Simulation summary

Task: estimate the PBEsol result for AgBPb (space group P63/mmc, #194).
Answer: density 9.573 g/cm³, mean distance to the nearest neighbour 2.560 Å, lattice constant a 3.979 Å, lattice constant c 8.245 Å and mean distance from the Pb site to its 3 nearest neighbours 2.297 Å

When GdRhIn5 (P4/mmm) is measured, a = 4.592, c = 7.43 Å (tetragonal, single crystal, 20 K, synchrotron x-ray diffraction).
Q: What does PBEsol give for GdRhIn5 (space group P4/mmm, #123)?
A: The density is 8.837 g/cm³, the mean distance to the nearest neighbour is 2.867 Å, the lattice constant a is 4.600 Å, the lattice constant c is 7.408 Å and the mean distance from the Gd site to its 12 nearest neighbours is 3.220 Å.

Q: What does PBEsol give for Ba2TiSnO6 (space group Fm-3m, #225)?
A: The density is 6.703 g/cm³, the mean distance to the nearest neighbour is 2.162 Å, the lattice constant a is 8.105 Å and the mean distance from the Ti site to its 6 nearest neighbours is 1.973 Å.

Task: estimate the PBEsol result for ordered SnS0.5Se0.5 (space group C2/m, #12).
Answer: density 5.816 g/cm³, mean distance to the nearest neighbour 2.896 Å, lattice constant a 13.71 Å, lattice constant b 4.130 Å, lattice constant c 7.131 Å and β of the conventional cell 99.83 °

Q: What does LDA give for Ta2NbP3 (space group Ima2, #46)?
A: The density is 8.808 g/cm³, the mean distance to the nearest neighbour is 2.403 Å, the lattice constant a is 6.388 Å, the lattice constant b is 10.58 Å, the lattice constant c is 6.112 Å and the mean distance from the P site to its 5 nearest neighbours is 2.455 Å.

Task: estimate the PBEsol result for AuAgCl2 (space group R3m, #160) (remark: doubtful).
Answer: density 6.739 g/cm³

Task: estimate the PBE result for ordered Mo0.5W0.5S3 (space group P4mm, #99).
Answer: density 2.975 g/cm³, mean distance to the nearest neighbour 2.222 Å, lattice constant a 6.355 Å and mean distance from the S site to its first shell of neighbours 2.286 Å

Task: estimate the PBE+D3(BJ) result for TaHf2S4Se2 (space group P-3m1, #164).
Answer: density 7.113 g/cm³, mean distance to the nearest neighbour 2.545 Å, lattice constant a 3.553 Å and mean distance from the Hf site to its 6 nearest neighbours 2.584 Å

Q: What does PBEsol give for ordered Ge0.5Si0.5O2 (space group P63mc, #186)?
A: The density is 2.412 g/cm³ and the mean distance to the nearest neighbour is 1.628 Å.

Q: What does LDA give for Y5N3P2 (space group R-3m, #166)?
A: The density is 5.471 g/cm³, the mean distance to the nearest neighbour is 2.505 Å, the lattice constant a is 3.567 Å, the lattice constant c is 45.33 Å and the mean distance from the Y site to its first shell of neighbours is 2.459 Å.

Task: estimate the PBEsol result for Ti8Ge7C (space group F-43m, #216).
Answer: density 4.386 g/cm³, mean distance to the nearest neighbour 2.336 Å, lattice constant a 11.10 Å and mean distance from the Ti site to its first shell of neighbours 2.414 Å

Q: What does PBE+D3(BJ) give for NbMoS4 (space group P-6m2, #187)?
A: The density is 4.879 g/cm³, the mean distance to the nearest neighbour is 2.433 Å, the lattice constant a is 3.226 Å, the lattice constant c is 11.97 Å and the mean distance from the Nb site to its 6 nearest neighbours is 2.451 Å.

Q: What does PBE+D3(BJ) give for LiGaSSe (space group P-3m1, #164) (remark: doubtful: the cell's symmetry or starting geometry may have kept it from a lower structure)?
A: The density is 3.679 g/cm³, the mean distance to the nearest neighbour is 2.444 Å, the lattice constant a is 3.598 Å, the lattice constant c is 15.12 Å and the mean distance from the Li site to its 4 nearest neighbours is 2.557 Å.

Task: estimate the PBE+D3(BJ) result for ordered Ge0.5Sn0.5Se2 (space group P-3m1, #164).
Answer: density 5.915 g/cm³, mean distance to the nearest neighbour 2.659 Å, lattice constant a 3.734 Å, lattice constant c 11.79 Å and mean distance from the Ge site to its 6 nearest neighbours 2.612 Å

Q: What does PBEsol give for Cs2FBr (space group Fm-3m, #225)?
A: The density is 4.697 g/cm³, the mean distance to the nearest neighbour is 3.473 Å, the lattice constant a is 8.019 Å and the mean distance from the F site to its 8 nearest neighbours is 3.473 Å.

Q: What does PBE give for PdAuCu2Sn2 (space group Cmmm)?
A: The density is 10.30 g/cm³, the mean distance to the nearest neighbour is 2.692 Å, the lattice constant a is 5.661 Å, the lattice constant b is 13.33 Å and the lattice constant c is 5.709 Å.